Q: What does DFT-LDA give for 2H-lead diiodide in P-3m1 (remark: without LO-TO splitting)?
A: The highest zone-center phonon is 116 cm-1.
Experiment gives PbI2 (P-3m1) a highest zone-centre phonon of 93.97 cm⁻¹ (film, Raman spectroscopy).

Q: What does SevenNet-0 (machine-learned potential) give for V6SnPb in Pm-3 (remark: without LO-TO splitting)?
A: The highest zone-center phonon is 215 cm-1.

Task: estimate the rVV10 result for CO2 in P42/mnm (remark: without LO-TO splitting).
Answer: highest zone-center phonon 2274 cm-1
Measurements on CO2 (alpha-CO2 (cubic), Pa-3) find a highest zone-centre phonon of 2344 cm⁻¹ (film, 65 K, infrared transmission spectroscopy).

Q: What does MACE-MPA-0 (machine-learned potential) give for In6Al2O in Fm-3m (remark: without LO-TO splitting)?
A: The highest zone-center phonon is 173 cm-1.

Task: estimate the MACE-MPA-0+D3(BJ) (machine-learned potential) result for BaP2HfO6 in R-3 (remark: doubtful: it relaxed to a cell whose proportions differ from the given one's by over 8%; without LO-TO splitting).
Answer: highest zone-center phonon 938 cm-1

Task: estimate the HSE result for TiPtNi2Ge2 in P4mm (remark: without LO-TO splitting).
Answer: highest zone-center phonon 291 cm-1

Task: estimate the MACE-MPA-0 (machine-learned potential) result for Fe2Co3Al in P-3m1 (remark: without LO-TO splitting).
Answer: highest zone-center phonon 343 cm-1

Task: estimate the GGA-PBEsol result for CaZrN2 in R-3m (remark: without LO-TO splitting).
Answer: highest zone-center phonon 603 cm-1

Q: What does PET-MAD-S 1.6 (machine-learned potential) give for Sn3As2Se6 in P-3 (remark: without LO-TO splitting)?
A: The highest zone-center phonon is 251 cm-1.

Q: What does GGA-PBEsol give for ScAuLiAl in F-43m (remark: without LO-TO splitting)?
A: The highest zone-center phonon is 380 cm-1.

Q: What does PET-MAD-S 1.6 (machine-learned potential) give for V2Au3 in I4/mmm (remark: without LO-TO splitting)?
A: The highest zone-center phonon is 250 cm-1.

Task: estimate the PET-OMat-S (machine-learned potential) result for TaIr in P4/nmm (remark: without LO-TO splitting).
Answer: highest zone-center phonon 166 cm-1

Task: estimate the PET-OMat-S (machine-learned potential) result for Mg2CuAs2O8 in P-1 (remark: without LO-TO splitting).
Answer: highest zone-center phonon 850 cm-1

Q: What does PET-MAD-S 1.6 (machine-learned potential) give for CdNbF6 in Fm-3m (remark: without LO-TO splitting)?
A: The highest zone-center phonon is 578 cm-1.

Task: estimate the r²SCAN result for EuCu in P63/mmc (remark: without LO-TO splitting).
Answer: highest zone-center phonon 204 cm-1

Q: What does GGA-PBEsol give for CmCl3 in P63/m (+1.2% shear strain between [11-20] and [1-100]) (remark: without LO-TO splitting)?
A: The highest zone-center phonon is 261 cm-1.